Calculated properties

PtS4Sn (P-3m1) / PBE+D3(BJ) (remark: without LO-TO splitting) / highest phonon wavenumber at q = 0 (without LO–TO splitting): 350 1/cm
MnPbS2 (C2/m) / PBE / density: 6.244 g/cm³ / average nearest-neighbour interatomic distance: 2.708 Å / lattice parameter a: 6.757 Å / b-axis lattice constant: 3.889 Å / lattice parameter c: 6.984 Å / β angle of the conventional unit cell: 109.0 °
ordered CdSe0.8Te0.2 (I-4m2) / HSE06 / theoretical minimum vertical band gap: 1.308 eV; vs measured: CdSe0.8Te0.2 (alloy, P63mc): band gap 1.56 eV (film, optical absorption)
AlAsIn2P2 (Cm) / PBEsol (remark: without LO-TO splitting) / highest phonon wavenumber at q = 0 (without LO–TO splitting): 413 1/cm
ordered NaMnAs0.5Sb0.5 (P4mm), -2.4% uniaxial strain along [110] / PBEsol / largest on-site spin moment: 3.406 μB / E_strain: 2.623 meV atom⁻¹ / uniaxial tensile stress (negative in compression): -1.666 GPa
AsF6KRb2 (Fm-3m), +2.25% shear strain between [001] and [110] / MS2 / theoretical minimum vertical band gap: 4.753 eV
Ag2AuSn (P3m1), +1% biaxial strain in the (0001) plane / vdW-DF-cx (remark: doubtful) / density of states N(E) averaged over approximately E_F ± 0.2 eV: 0.305 states/eV per atom
BP (P-6m2) / HSE06 / theoretical minimum vertical band gap: 1.245 eV; vs measured: BP (F-43m): smallest direct gap 4.25 eV (film, photo- and electroreflectance)
AlF5Ni (C2/m) / PBEsol+U / largest on-site spin moment: 1.808 μB
Mg4Sb2O9 (P-3c1) / PBE / density: 4.800 g/cm³ / average nearest-neighbour interatomic distance: 2.015 Å / lattice parameter a: 5.235 Å / lattice parameter c: 14.13 Å / average of the 6 shortest interatomic distances from the Sb site: 2.041 Å
AgCaO2 (Cmme) / SevenNet-0 (machine-learned potential) / formation energy per atom: -1.6 eV/atom
SnHg4SeTe4 (R3m) / LDA / formation energy per atom: -0.1 eV/atom
hexagonal-diamond germanium (P6_3/mmc), +0.5% uniaxial strain along [11-20] / PBEsol / lattice parameter a: 4.007 Å / lattice parameter c: 6.601 Å / density: 5.238 g/cm³ / average nearest-neighbour interatomic distance: 2.458 Å / smallest first-neighbour distance of germanium: 2.458 Å / maximum first-shell bond length around germanium: 2.473 Å; vs measured: Ge (P63/mmc): a = 3.986, c = 6.577 Å (nanostructure, synchrotron X-ray diffraction); unstrained Ge (Fd-3m): density 5.4 g/cm³ (single crystal, 298 K)
AsLiSe2 (C2/m) / r2SCAN / volume per atom: 22 Å^3/atom; vs measured: AsLiSe2 (Cc): volume 21.74 Å³/atom (100 K, diffraction)
MgPbSe2 (R3m) / PBEsol / theoretical minimum vertical band gap: 1.574 eV
PdPtSi2 (Pmn2_1), -3% uniaxial strain along [100] / r2SCAN / lattice parameter a: 3.457 Å / b-axis lattice constant: 5.642 Å / lattice parameter c: 6.088 Å / density: 10.01 g/cm³ / average nearest-neighbour interatomic distance: 2.433 Å / smallest first-neighbour distance of palladium: 2.424 Å
Mo2S8TiW (P3m1) / PBEsol / density of states N(E) averaged over approximately E_F ± 0.4 eV: 0.129 states/eV per atom
Hf3N2O3 (Cmcm), -0.75% uniaxial strain along [100] / r2SCAN / average electron effective mass: 0.94 mₑ
ScGa3O6 (R3) / PBEsol / volume per atom: 10 Å^3/atom
HfTiN2 (Pmmn), -2% biaxial strain in the (001) plane / PBE / lattice parameter a: 3.068 Å / b-axis lattice constant: 4.331 Å / lattice parameter c: 6.322 Å / density: 10.06 g/cm³ / average nearest-neighbour interatomic distance: 2.143 Å / smallest first-neighbour distance of nitrogen: 2.121 Å
GeSSe (P3m1) / PBE+D3(BJ) / second-order elastic constant C33: 32.93 GPa
Cl4CoLi2 (Cmmm), +0.5% uniaxial strain along [010] / PBE / net spin moment: 0.4 μB per atom; vs measured: unstrained Cl4CoLi2 (Cmmm): saturation moment per atom 0.34 μB (powder, in a saturating field, 2.5 K, SQUID magnetisation at 70 kOe)
InAuB2C2 (P-3m1) / rVV10 / volume per atom: 13 Å^3/atom
Nb2O8TiV (Pmmm) / PBEsol / lattice parameter a: 2.952 Å / b-axis lattice constant: 6.640 Å / lattice parameter c: 6.697 Å / density: 5.220 g/cm³ / average nearest-neighbour interatomic distance: 1.981 Å